Ag4HgGe2S7 (Cc) by DFT-HSE06 -> average volume per atom 23 Å^3/atom; vs observed: volume 22.32 Å³/atom (diffraction)
MnSb2O6 (P321) by r²SCAN+U -> average volume per atom 12 Å^3/atom; vs observed: volume 11.75 Å³/atom (diffraction)
thortveitite-type Ca2As2O7 (C2/m) by DFT-HSE06 -> average volume per atom 14 Å^3/atom
CdAl4Sb4S (R3m) by r²SCAN+rVV10 -> average volume per atom 28 Å^3/atom
Cu2ZnGeTe4 (I-42m), no spin by DFT-HSE06 -> average volume per atom 27 Å^3/atom
monoclinic lanthanum monosilicate by DFT-r2SCAN -> average volume per atom 15 Å^3/atom
enargite-type copper selenophosphate by r²SCAN+rVV10 -> average volume per atom 20 Å^3/atom; vs observed: volume 20.39 Å³/atom (diffraction)
DyRhZn (Pnma) by DFT-r2SCAN -> average volume per atom 18 Å^3/atom
ZnV3O7 (Pnma) by r²SCAN+U -> average volume per atom 12 Å^3/atom
Sc4N3 (R-3m) by DFT-r2SCAN -> average volume per atom 13 Å^3/atom
BaAg3Zn2 (P6/mmm) by r²SCAN+rVV10 -> average volume per atom 21 Å^3/atom
ZrSiO4 (zirconium orthosilicate) (I41/amd) by r²SCAN0 -> average volume per atom 11 Å^3/atom; vs observed: volume 10.93 Å³/atom (diffraction)
ZrSeS2 (P21/m) by vdW-DF3-opt2 -> average volume per atom 22 Å^3/atom
Sc3AsTe2 (R-3m) by DFT-r2SCAN -> average volume per atom 24 Å^3/atom
MnRh3 (Pm-3m) by r²SCAN+rVV10 -> average volume per atom 14 Å^3/atom
TiAsTe (Immm) by r²SCAN+rVV10 -> average volume per atom 20 Å^3/atom; vs observed: volume 20.00 Å³/atom (153 K, diffraction)
Ca2Ni3O8 (C2/m) by r²SCAN+U -> average volume per atom 11 Å^3/atom
6H-perovskite LiBa3Ir2O9 by DFT-PBEsol -> average volume per atom 13 Å^3/atom; vs observed: volume 13.80 Å³/atom (diffraction)
Ti4NiAg (P4/mmm), no spin by DFT-r2SCAN -> average volume per atom 16 Å^3/atom
Cu15Mg8NiO32 (C2/m) by r²SCAN+U -> average volume per atom 11 Å^3/atom
Sn3Te4 (C2/m) by DFT-r2SCAN -> average volume per atom 33 Å^3/atom
Be35MoO36 (P3m1) by r²SCAN0 -> average volume per atom 7 Å^3/atom
Ba3Ru2O7 (I4/mmm) by r²SCAN+U -> average volume per atom 14 Å^3/atom
K2Ag2GeS4 (Fddd) by r²SCANh -> average volume per atom 25 Å^3/atom; vs observed: K2Ag2GeS4 (C2/c): volume 24.66 Å³/atom (diffraction)